DFT results

* Ge1 Si1 in P6_3mc, no. 186, (0001) in-plane biaxial strain of -4.5%, no out-of-plane cell relaxation: DFT-PBEsol (remark: doubtful: differences from other cells or methods may come from unequal k-meshes, smearings or other settings; without LO-TO splitting) highest optical phonon frequency at Γ 534 cm^-1 [experiment: Si0.5Ge0.5 (diamond-type random alloy, Fd-3m): highest zone-centre phonon 490 cm⁻¹ (film, 300 K, Raman scattering)]
* tungsten triselenide in P-42_1m, no. 113: PET-MAD-S 1.6 (machine-learned potential) (remark: doubtful; without LO-TO splitting) highest optical phonon frequency at Γ 357 cm^-1
* Au1 Cu1 Pd1 Sn1 in Pmm2, no. 25: PET-OMat-S (machine-learned potential) (remark: without LO-TO splitting) highest optical phonon frequency at Γ 176 cm^-1
* rubidium hexafluorobromate in R-3, no. 148: SevenNet-l3i5 (machine-learned potential) (remark: without LO-TO splitting) highest optical phonon frequency at Γ 555 cm^-1 [experiment: highest zone-centre phonon 564 cm⁻¹ (powder, Raman spectroscopy at room temperature)]